First-principles data

Q: What does GAM give for a neutral Rb vacancy (V_Rb) in RbAlSbH (R3m) (vs. pure elements, 32 atoms/cell) (remark: doubtful: it includes the strain energy of another functional's geometry)?
A: The formation energy is 1.58 eV.

Q: What does TM give for a neutral Ti antisite on the vanadium site (Ti_V) in TiVO3 (R32) (cell size N_atoms = 40)?
A: The net spin moment of the cell is 1 μB and the largest spin moment on one atom is 1.924 μB.

Task: estimate the optB86b-vdW result for a Bi-for-Te substitution (Bi_Te) (site 1 of 2) in In4Te2SeS (R3m) (sublattice concentration 1/8) (remark: doubtful: it includes the strain energy of another functional's geometry).
Answer: substitution energy 1.27 eV

Q: What does DFT (PBEsol) give for Ba3MnN3 (P63/m)?
A: The magnetic moment is 0.13 μB/atom.

Q: What does AM05 give for an Ag-for-Ge substitution (Ag_Ge) in pyrite-type GeN2 (sublattice concentration 1/16)?
A: The net spin moment of the cell is 1 μB and the largest spin moment on one atom is 0.277 μB.

Q: What does SevenNet-l3i5 (machine-learned potential) give for Nb substituting for Sn in SnSi2Ge3 (P21) (1 in 4)?
A: The substitution energy is 2.38 eV.

Task: estimate the DFT (PBEsol) result for SrAu6Ge (R-3m).
Answer: lowest optical phonon at the zone centre (negative if imaginary) 30.13 cm⁻¹

Task: estimate the DFT (PBEsol) result for a neutral Pt antisite on the Hf site (Pt_Hf) (site 1 of 2) in Hf3FePt12 (P4/mmm) (cell size N_atoms = 32).
Answer: density of states within about 0.4 eV of the Fermi level 0.737 states/eV per atom, spin polarisation near the Fermi level -16.35 % and largest spin moment on one atom 3.456 μB

Task: estimate the hybrid DFT (HSE06) result for a Ni-for-Cu substitution (Ni_Cu) in Cu3Ge (P63/mmc) (sublattice concentration 1/18).
Answer: density of states within about 0.4 eV of the Fermi level 0.241 states/eV per atom

Q: What does DFT (PBEsol) give for H substituting for O (site 2 of 2) in YBiV2O8 (I-4m2) (4.17% H) (remark: doubtful)?
A: The theoretical widest gap near the Fermi level is 2.373 eV.
When undoped Bi0.5Y0.5VO4 (alloy, I41/amd) is measured, the band gap is 2.7 eV (diffuse reflectance onset).

Task: estimate the SCAN+rVV10 result for a neutral Ca vacancy (V_Ca) (next to 5 Al and 2 Si) in Ca4Al3Si (Pmm2) (cell size N_atoms = 32).
Answer: density of states within about 0.4 eV of the Fermi level 0.561 states/eV per atom

Q: What does WC give for a C-for-O substitution (C_O) in NbO (Pm-3m) (sublattice concentration 1/12)?
A: The density of states within about 0.4 eV of the Fermi level is 0.339 states/eV per atom.